Simulation summary

tetragonal Co₆Pd in I4/mmm
functional: N12
remark: doubtful: it includes the strain energy of another functional's geometry
formation energy: 0.1 eV/atom

monoclinic Mg₄Co(001) surface in C2/c, 7.8 Å thick
functional: rMS-RPBEl
density of states within about 0.2 eV of the Fermi level: 0.491 states/eV per atom
spin polarisation near the Fermi level: -2.20 %
largest spin moment on one atom: 1.208 μB

hexagonal TaVGe in P6̄2m
functional: MS2
density of states within about 0.4 eV of the Fermi level: 0.446 states/eV per atom
spin polarisation near the Fermi level: -12.26 %
largest spin moment on one atom: 1.312 μB

orthorhombic Ti₂MoAl₃ in Cmmm
functional: GGA-PBEsol
remark: without LO-TO splitting
highest zone-center phonon frequency: 341 cm-1

triclinic Re₂SSe₃ in P1̄, two-dimensional crystal, 1-layer slab
functional: DFT-LDA
remark: doubtful: it includes the strain energy of another functional's geometry
formation energy: -0.5 eV/atom

tetragonal KNaEuNbO₅(100) surface in P4/nmm, 5.6 Å thick
functional: HSE06 hybrid DFT
electron affinity: 2.4 eV

trigonal Ca₂MgO₃ in P3̄m1, substitutional As impurity at the O site (next to 3 Ca and 3 Mg), 1/12 substitution
functional: r2SCAN+rVV10
net spin moment of the cell: 1 μB
largest spin moment on one atom: 0.377 μB

MgHgI2 in R-3m, (11-20) surface, 12.3 Å film
functional: r2SCAN meta-GGA
mean distance to the nearest neighbour: 2.918 Å
distance between the film's outermost nuclei: 10.93 Å
shortest distance between two atoms: 2.705 Å

cubic Sc₂IrAl in Fm3̄m, substitutional Ta impurity at the Sc site, 1/16 substitution
functional: r2SCAN meta-GGA
density of states within about 0.4 eV of the Fermi level: 0.404 states/eV per atom

monoclinic Pt₃Ag in C2/m, neutral antisite Ag on the Pt sublattice (next to 3 Ag and 9 Pt), 36-atom supercell
functional: r2SCAN meta-GGA
density of states within about 0.4 eV of the Fermi level: 0.970 states/eV per atom

orthorhombic LaIrPtGa₂ in Cmme, substitutional Au impurity at the Pt site, 1/6 substitution
functional: HSE06 hybrid DFT
density of states within about 0.4 eV of the Fermi level: 0.404 states/eV per atom

γ′-trinickel aluminide(311) surface, 4.2 Å thick
functional: r2SCAN meta-GGA
remark: doubtful
work function: 4.6 eV

Ti3Cu4Ge2 in P-62m, (10-10) surface, 21.2 Å film
functional: r2SCAN meta-GGA
work function: 3.7 eV

trigonal Pb₂SnSe₂Te in P3m1, substitutional Bi impurity at the Sn site, 1/4 substitution
functional: GGA-PBEsol
substitution energy: 0.6 eV

hexagonal Ti₂CdC in P6₃/mmc, neutral O at an interstitial site, supercell size: 32 atoms, reference: pure elements
functional: HSE06 hybrid DFT
remark: doubtful: it includes the strain energy of another functional's geometry
formation energy: -3.3 eV

orthorhombic magnesium fluoride in Pbcn
functional: GGA-PBEsol
calculated band gap: 7.1 eV
expt.: MgF2 (P42/mnm): band gap 12.2 eV

monoclinic InGaAl₄P₂Sb₄ in Cm
functional: r2SCAN meta-GGA
volume: 27 Å³/atom

Fr2NaLi3P2 in Pm
functional: GGA-PBEsol
volume: 27 Å³/atom

trigonal Bi₂Sb₄SeTe₈ in P3m1, neutral Cu at an interstitial site, supercell size: 45 atoms, reference: pure elements
functional: DFT-LDA
formation energy: 0.9 eV

orthorhombic Fe₂AgS₃ in Cmce
functional: r2SCAN meta-GGA
lattice constant a: 10.77 Å
lattice constant b: 6.367 Å
lattice constant c: 12.60 Å
expt.: a = 11.639, b = 6.615, c = 12.693 Å (diffraction, on the paper's own axes)

orthorhombic chromium antimony trisulfide(001) surface in Pnma, 18.8 Å thick
functional: GGA-PBEsol
calculated band gap: 0.2 eV
expt.: bulk CrSbS3 (Pnma): band gap 0.9 eV (resistivity against temperature)

monoclinic cobalt metaborate in C2/c, substitutional Ga impurity at the Co site, 12.5% Ga doping
functional: r2SCAN meta-GGA
remark: not the ground state
net spin moment of the cell: 20 μB
largest spin moment on one atom: 2.626 μB

orthorhombic VNbO₄(010) surface in Pbcn, 11.5 Å thick
functional: HSE06 hybrid DFT
largest spin moment on one atom: 1.572 μB

NiAgCu3 in R3m, (11-20) surface, 6.5 Å film
functional: r2SCAN meta-GGA
surface energy: 1.5 J/m2